Calculated properties

According to r2SCAN, a two-dimensional crystal of PtSe2 (remark: doubtful: it includes the strain energy of another functional's geometry) has an E_f of -0.4 eV per atom.
According to SevenNet-l3i5 (machine-learned potential), CrFeTe2 (Pmmn) (2 + 2 superlattice) has a bulk modulus K of 64 GPa.
According to PBEsol, MoB2 (P6_3/mmc) has a N(E) within ~0.4 eV of EF of 0.265 states/eV per atom.
At the LDA level, a two-dimensional crystal of Pt2STe (parallel-stacked bilayer, S on top of Te) shows a N(E) within ~0.2 eV of EF of 0.532 states/eV per atom.
At the PBEsol level, α-Co (P6_3/mmc) shows a net magnetization of 1.5 μB/atom. When it is measured, the saturation moment per atom is 1.8 μB (saturation magnetization).
According to SevenNet-0 (machine-learned potential), HfTiNb2N4 (P2/m) has an E_f of -1.4 eV per atom.
According to EAM (force field), Co2NiPtCu4 (P4mm) ((2+2) SL) has a cell volume per atom of 12 Å³/atom.
At the LDA level, a two-dimensional crystal of VS2 (remark: doubtful) shows an E_vac − EF of 6.2 eV.
At the PET-OMAD-S+D3(BJ) (machine-learned potential) level, a two-dimensional crystal of ScSbSeTe2 (parallel-stacked bilayer, Se on top of Sc) shows a bilayer binding energy of 0.631 J/m².
According to PBE, a two-dimensional crystal of PbSb2Te4 (two stacked monolayers, same orientation, tellurium above deeper-lying tellurium) has an IP of 4.7 eV.
According to MACE-MPA-0 (machine-learned potential), Hg2SeS (P3m1) has a cell volume per atom of 29 Å³/atom.
According to LAK, TaNb3N4 (Pmm2) (remark: doubtful: it includes the strain energy of another functional's geometry) has an E_f of -1.2 eV per atom.
According to optB88-vdW, a two-dimensional crystal of PbTl2GeTe2 (bilayer, one layer rotated by 180°, Te directly above Tl) has a N(E) within ~0.2 eV of EF of 0.128 states/eV per atom and a bilayer binding energy of 0.332 J/m².
According to PET-OMat-S (machine-learned potential), Ti2NiCu (P4/nmm) has an elastic modulus C44 of 80.36 GPa, an ω_max(Γ) of the simulation cell of 298.0 cm⁻¹, a Poisson's ratio (Voigt–Reuss–Hill average) of 0.299, a longitudinal wave velocity of the polycrystalline aggregate of 5.835 km s⁻¹, a polycrystalline transverse sound velocity of 3.123 km s⁻¹ and a Debye temperature from elastic constants of 431.6 K.
According to PBE+D3(BJ), a two-dimensional crystal of SbGaSe2Te (bilayer, one layer rotated by 180°, Se directly above Sb) (remark: doubtful) has an E_vac − EF of 4.2 eV.
According to rev-vdW-DF2, SnGe3TeSe2S (Pm) ((2+2) SL) has a cell volume per atom of 25 Å³/atom.
According to PBE+D3(BJ), Tl2AlGaSe2Te2 (R3m) ((1+1) SL) has a calculated density of 6.409 g/cm^3, a ⟨dNN⟩ of 2.652 Å, a lattice parameter along the a axis of 4.069 Å, a c lattice constant of 49.80 Å, an average distance from Ga to its 4 nearest neighbors of 2.583 Å and an average distance from Al to its 4 nearest neighbors of 2.563 Å.
According to SCAN, RbKNb2O6 (P4mm) ((1+1) SL) (remark: doubtful) has a hole eff. mass (directional harmonic avg.) of 1.626 m₀.
According to PBE, TaTiNb2C2 (P3m1) ((1+1) SL) has a cell volume per atom of 14 Å³/atom.
At the PBE0@PBE level, ZrSnS3Te (P1) ((3+3) SL) shows a calculated energy gap of 3.1 eV.
According to SevenNet-l3i5 (machine-learned potential), Ni2AgSn (Fm-3m) has an E_f of -0.1 eV per atom.
At the r2SCAN+rVV10 level, Pb2Sn2TeSSe2 (P4/mmm) ((2+2) SL) (remark: doubtful: it includes the strain energy of another functional's geometry) shows an E_f of -0.5 eV per atom.
At the EAM (force field) level, AlAg (P4/nmm) shows a cell volume per atom of 17 Å³/atom. When AlAg (R-3m) is measured, the volume is 17.18 Å³/atom (diffraction).
According to PBEsol, half-Heusler TiNiGe (F-43m) has a hole eff. mass (directional harmonic avg.) of 0.879 m₀.
According to LDA, a two-dimensional crystal of Cr2Se2Te (bilayer, one layer rotated by 180°, Te directly above Cr) has a largest local spin magnetic moment μ_spin of 3.136 μ_B and a bilayer binding energy of 0.342 J/m².
At the PBE level, Ge2SnSiO8 (P1) ((2+2) SL) (remark: doubtful: it includes the strain energy of another functional's geometry) shows an E_f of -1.8 eV per atom.
According to PBE+D3(BJ), Li2BiSbS4 (P4/mmm) ((1+1) SL) has a calculated energy gap of 0.0 eV.
According to WC, ScNbO4 (Cmmm) (remark: doubtful: it includes the strain energy of another functional's geometry) has an E_f of -3.1 eV per atom.
According to PET-OMat-S+D3(BJ) (machine-learned potential), CdZn3SeSTe2 (P3m1) ((1+1) SL) has a Voigt–Reuss–Hill shear modulus of 16.71 GPa, a Young's modulus (Voigt–Reuss–Hill average) of 45.17 GPa, an elastic modulus C11 of 71.30 GPa, an elastic modulus C12 of 38.56 GPa, an elastic modulus C13 of 34.79 GPa and an elastic modulus C33 of 101.6 GPa.
At the r2SCAN level, ZrSnGeSiO8 (Pm) ((1+1) SL) shows a hole eff. mass (directional harmonic avg.) of 1.700 m₀.
According to PBEsol, Y2HfTiC8 (Pmmm) ((2+2) SL) has a calculated density of 7.141 g/cm^3, a ⟨dNN⟩ of 1.866 Å, a lattice parameter along the a axis of 3.518 Å, a b lattice parameter of 6.112 Å, a c lattice constant of 10.82 Å and an average distance from Hf to its 12 nearest neighbors of 2.359 Å.
According to optB88-vdW, SrSe2 (I4/mmm) has a me* of 0.45 m₀.